| compound | symmetry | method | remark | V/N [Å3/atom] | measured |
|---|---|---|---|---|---|
| Ir4RhAl5 | P4/mmm | r²SCAN | - | 13.4 | - |
| OsO₂Cl₂ | I4/mmm | r²SCAN+D3(BJ) | - | 19.2 | - |
| TiTaPt2Al4 | Pmm2 | r²SCAN | - | 15.4 | - |
| BaSiF6 | Fm-3m | HSE06 | - | 19.7 | BaSiF6 (R-3m): volume = 13.08 Å³/atom (diffraction) |
| Ti2MnPd3Cd2 | Fmmm | r²SCAN | doubtful | 16.5 | - |
| ZnWN₂ | P6₃/mmc | PET-OMAD-S (machine-learned potential) | - | 9.8 | - |
| Ru₃RhAl₈ | Immm | r²SCAN | - | 13.8 | - |
| YPdAuAg | I4̄m2 | SevenNet-0 (machine-learned potential) | doubtful: it relaxed to a cell whose proportions differ from the given one's by over 8% | 19.6 | - |
| Au₆CuAl₂ | Fmmm | PBEsol | - | 15.8 | - |
| Ca9TeSe2C9 | P-62m | MACE-MPA-0 (machine-learned potential) | - | 19.5 | - |
| ZrPt6Ag | P4/mmm | PBEsol | - | 15.6 | - |
| WNi₂Ru₂ | C2/m | r²SCAN | - | 12.8 | - |